PET-OMAD-S (machine-learned potential) predicts that CrB₄ (Immm, orthorhombic) (-0.8% biaxial strain in the (001) plane) has a volume of 7.2 Å3/atom. When unstrained CrB4 (Immm) is measured, the volume is 7.48 Å³/atom (293 K, diffraction).

PBE0-1/3 gives LiBa2AgAs2 (P-6m2) a volume of 27.3 Å3/atom.

PET-OMat-S (machine-learned potential) gives Al₈CoFeMn₂ (I4/mmm, tetragonal) a volume of 13.1 Å3/atom.

PET-OMAD-S (machine-learned potential) gives Ag₂BeGeTe₄ (I4̄2m, tetragonal) a volume of 28.1 Å3/atom.

r2SCAN gives Mg₃RbCsSiAs₄ (P2, monoclinic) a volume of 27.9 Å3/atom.

HSE06 gives KHS (P2₁/m, monoclinic) a volume of 23.8 Å3/atom.

optPBE-vdW gives Al4AsBi3 (R3m) a volume of 30.9 Å3/atom.

AM05 gives AuTlI₂ (C2/m, monoclinic) (remark: doubtful: it relaxed to a cell whose proportions differ from the given one's by over 8%) a volume of 42.4 Å3/atom.

r²SCAN+rVV10 predicts that RbCsH₄N₂ (Pm, monoclinic) has a volume of 15.9 Å3/atom.

r2SCAN predicts that Rb₄SeTe (R3̄m, rhombohedral) has a volume of 47.7 Å3/atom.

optB88-vdW predicts that ZnInAs₂ (P2/m, monoclinic) has a volume of 22.8 Å3/atom.

PET-MAD-S 1.6 (machine-learned potential) predicts that Mg4SnSSe4 (R3m) has a volume of 21.4 Å3/atom.

vdW-DF2 gives YGe (P2₁/m, monoclinic) a volume of 24.7 Å3/atom.

AM05 gives ZnInNO (Pmc21) a volume of 13.8 Å3/atom.

HSE06 gives bct Si (I4/mmm, tetragonal) (at 4 GPa) a volume of 20.3 Å3/atom. Experimentally, Si (Fd-3m) at ambient pressure has a volume of 20.02 Å³/atom (298 K, diffraction).

PBEsol gives RuCuSc₂ (P4/mmm, tetragonal) a volume of 16.2 Å3/atom.

MEAM (force field) gives Fe3Al (Fm-3m) (-1% biaxial strain in the (001) plane) a volume of 11.8 Å3/atom.

HSE06 gives Nb₃TaC₃ (R3m, rhombohedral) a volume of 12.3 Å3/atom.

MACE-MPA-0 (machine-learned potential) predicts that Rh2O3(II)-type In₂O₃ (+4.5% biaxial strain in the (001) plane) has a volume of 13.5 Å3/atom. Experiment gives unstrained In2O3 (R-3c) a volume of 12.61 Å³/atom (diffraction).

r²SCAN-L gives InMoHf₂ (P4/mmm, tetragonal) (at 6 GPa) a volume of 19.2 Å3/atom.

SevenNet-l3i5 (machine-learned potential) predicts that ScErO₂ (R3̄m, rhombohedral) has a volume of 16.7 Å3/atom.

MACE-MPA-0 (machine-learned potential) predicts that Mn₃CrHf₂ (R3̄m, rhombohedral) (+1.5% uniaxial strain along [1-100]) has a volume of 14.6 Å3/atom.

PBEsol gives KCsBr₂ (Fm3̄m, cubic) a volume of 34.9 Å3/atom.

PBEsol predicts that InCuPdHf (F4̄3m, cubic) has a volume of 16.5 Å3/atom.